Computed values

Compound & Symmetry & System & Theory & Remark & Result & observed \\
\hline
Ba2MgRh & R3m & - & DFT-PBEsol & - & density of states within about 0.2 eV of the Fermi level 0.956 states/eV per atom; mean Fermi velocity 2.784 10⁵ m/s; elastic constant C11 32.49 GPa; elastic constant C12 32.03 GPa; elastic constant C13 6.22 GPa; elastic constant C33 16.41 GPa & - \\
CdNbPt$_2$ & P4/mmm & - & optB88-vdW & - & density of states within about 0.2 eV of the Fermi level 0.432 states/eV per atom & - \\
WC-type niobium(III) nitride & P$\bar{6}$m2 & -2% (10$\bar{1}$0) biaxial strain & DFT-PBEsol & - & density of states within about 0.2 eV of the Fermi level 0.126 states/eV per atom; Drude plasma energy (mean over directions) 2.073 eV; resistivity times mean free path, ρλ (mean over directions) 45.39 10⁻¹⁶ Ω m²; energy relative to the unstrained cell 20.52 meV/atom; mean in-plane stress, positive in tension -15.98 GPa & NbN (Fm-3m): plasma energy = 7.17 eV (film, 295 K, Drude-Lorentz fit to published optical spectra) \\
Al4AsS3 & I4/mmm & +1.2% uniaxial strain along [001] & HSEsol & - & density of states within about 0.2 eV of the Fermi level 0.295 states/eV per atom; energy relative to the unstrained cell 1.114 meV/atom; uniaxial stress, positive in tension 1.642 GPa & - \\
Ti$_4$NiAl & I422 & - & DFT-PBEsol & - & density of states within about 0.2 eV of the Fermi level 1.423 states/eV per atom; shear modulus (Hill average) 17.88 GPa; Young's modulus (Hill average) 51.29 GPa; elastic constant C11 153.0 GPa; elastic constant C12 119.7 GPa; elastic constant C13 115.1 GPa & - \\
Ga$_2$NAs & R3m & - & DFT (r2SCAN) & - & density of states within about 0.2 eV of the Fermi level 0.117 states/eV per atom; shear modulus (Hill average) 50.19 GPa; Young's modulus (Hill average) 129.2 GPa; elastic constant C11 163.5 GPa; elastic constant C12 69.25 GPa; elastic constant C13 55.61 GPa & - \\
hexagonal close-packed titanium & - & - & DFT (LDA) & - & density of states within about 0.2 eV of the Fermi level 1.138 states/eV per atom; mean Fermi velocity 2.523 10⁵ m/s & - \\
Ti$_2$MoIr & Fm$\bar{3}$m & - & DFT (r2SCAN) & - & density of states within about 0.2 eV of the Fermi level 0.802 states/eV per atom; mean Fermi velocity 3.997 10⁵ m/s; shear modulus (Hill average) 95.17 GPa; Young's modulus (Hill average) 249.8 GPa; elastic constant C11 385.5 GPa; elastic constant C12 140.3 GPa & - \\
Nb$_4$InB$_2$P & P$\bar{6}$m2 & - & LDA (VWN) & - & density of states within about 0.2 eV of the Fermi level 0.250 states/eV per atom & - \\
ScVN2 & R-3m & - & vdW-DF-cx & - & density of states within about 0.2 eV of the Fermi level 0.467 states/eV per atom; mean Fermi velocity 3.394 10⁵ m/s & - \\
elemental rhodium & P6$_3$/mmc & - & DFT (r2SCAN) & - & density of states within about 0.2 eV of the Fermi level 1.413 states/eV per atom; shear modulus (Hill average) 142.8 GPa; Young's modulus (Hill average) 366.6 GPa; energy relative to the fcc structure 22.10 meV/atom; Poisson's ratio (Hill average) 0.284; longitudinal speed of sound in a polycrystal 6.179 km/s & Rh (Fm-3m): shear modulus = 149.9 GPa, Young's modulus = 372 GPa (298 K), longitudinal speed of sound = 6 km/s; Rh (fcc, Fm-3m): Poisson's ratio = 0.26 \\
LaZnSbN & R3m & keeping the LaZnAsN lattice & DFT-PBEsol & - & density of states within about 0.2 eV of the Fermi level 0.666 states/eV per atom; mean Fermi velocity 3.307 10⁵ m/s; Drude plasma energy (mean over directions) 3.754 eV; Drude plasma energy (in the basal plane) 4.215 eV; Drude plasma energy (along c) 2.596 eV; resistivity times mean free path, ρλ (mean over directions) 16.51 10⁻¹⁶ Ω m² & - \\
ScPd2Au & P4/mmm & - & DFT (r2SCAN) & - & density of states within about 0.2 eV of the Fermi level 0.192 states/eV per atom; mean Fermi velocity 4.146 10⁵ m/s; Drude plasma energy (mean over directions) 2.808 eV; Drude plasma energy (in the basal plane) 2.783 eV; Drude plasma energy (along c) 2.857 eV; resistivity times mean free path, ρλ (mean over directions) 38.74 10⁻¹⁶ Ω m² & - \\
CaScRh$_2$ & P4/mmm & - & hybrid DFT (HSE06) & doubtful & density of states within about 0.2 eV of the Fermi level 0.316 states/eV per atom; mean Fermi velocity 7.033 10⁵ m/s & - \\
Co$_2$SiGe$_2$ & P$\bar{3}$m1 & keeping the Co$_2$GaGe$_2$ lattice & DFT (r2SCAN) & - & density of states within about 0.2 eV of the Fermi level 0.493 states/eV per atom & - \\
Z-phase TaCrN & P4/nmm & -0.75% (001) biaxial strain & DFT (r2SCAN) & - & density of states within about 0.2 eV of the Fermi level 0.336 states/eV per atom; energy relative to the unstrained cell 3.274 meV/atom; mean in-plane stress, positive in tension -6.374 GPa & - \\
Pt8SnGe & C2/m & - & BEEF-vdW & - & density of states within about 0.2 eV of the Fermi level 0.548 states/eV per atom & - \\
Sr2ZrAlO6 & Fm-3m & - & DFT (r2SCAN) & - & density of states within about 0.2 eV of the Fermi level 0.450 states/eV per atom & - \\
In$_2$GaTe$_2$Se & P$\bar{3}$m1 & -1.5% (11$\bar{2}$0) biaxial strain & DFT (LDA) & doubtful & density of states within about 0.2 eV of the Fermi level 0.378 states/eV per atom & - \\
Sn$_3$Sb$_2$ & P$\bar{3}$m1 & - & DFT (LDA) & - & density of states within about 0.2 eV of the Fermi level 0.497 states/eV per atom & - \\
1T-vanadium(IV) selenide & P$\bar{3}$m1 & +2% [0001] uniaxial strain & MGGAC & - & density of states within about 0.2 eV of the Fermi level 0.517 states/eV per atom; mean Fermi velocity 1.937 10⁵ m/s; spin polarisation near the Fermi level 84.88 %; largest spin moment on one atom 1.383 μB & - \\
FeNiP & P4/nmm & - & r2SCAN+SOC & - & density of states within about 0.2 eV of the Fermi level 0.439 states/eV per atom; largest spin moment on one atom 1.809 μB; largest orbital moment on one atom, in size 0.043 μB & - \\
VW & Fd$\bar{3}$m & - & DFT (r2SCAN) & - & density of states within about 0.2 eV of the Fermi level 0.900 states/eV per atom; mean Fermi velocity 5.123 10⁵ m/s; Drude plasma energy (mean over directions) 7.290 eV; resistivity times mean free path, ρλ (mean over directions) 5.803 10⁻¹⁶ Ω m²; energy relative to the Cmmm structure -11.47 meV/atom & - \\
Zr2PdAuCu2In2 & P-4m2 & - & revTPSS & - & density of states within about 0.2 eV of the Fermi level 0.220 states/eV per atom & - \\
Rh$_2$CdHg$_3$ & Cmmm & -1.5% [010] uniaxial strain & DFT-PBEsol & - & density of states within about 0.2 eV of the Fermi level 0.377 states/eV per atom; energy relative to the unstrained cell 1.185 meV/atom; uniaxial stress, positive in tension -1.343 GPa & - \\
CoPdNi$_2$N & P4/mmm & - & DFT (LDA) & - & density of states within about 0.2 eV of the Fermi level 1.323 states/eV per atom; spin polarisation near the Fermi level -45.52 %; largest spin moment on one atom 1.393 μB & - \\
PtGe2 & Fm-3m & - & HSE03 & - & density of states within about 0.2 eV of the Fermi level 0.355 states/eV per atom; mean Fermi velocity 8.554 10⁵ m/s & - \\
Ta$_2$Nb$_2$Pt & Cm & +3.6% [010] uniaxial strain & optB86b-vdW & - & density of states within about 0.2 eV of the Fermi level 0.825 states/eV per atom & - \\
RhPt2Zn & P4/mmm & - & SCAN & - & density of states within about 0.2 eV of the Fermi level 0.699 states/eV per atom; mean Fermi velocity 4.801 10⁵ m/s & - \\
TaAgPtZn & I-4m2 & on the lattice of TaRhPtZn & DFT (r2SCAN) & - & density of states within about 0.2 eV of the Fermi level 0.310 states/eV per atom; mean Fermi velocity 3.082 10⁵ m/s & - \\
nickel monoboride & Cmcm & - & TM & - & density of states within about 0.2 eV of the Fermi level 0.280 states/eV per atom; mean Fermi velocity 4.656 10⁵ m/s & - \\
Sr2Pt2In & Immm & - & hybrid DFT (HSE06) & - & density of states within about 0.2 eV of the Fermi level 0.406 states/eV per atom & - \\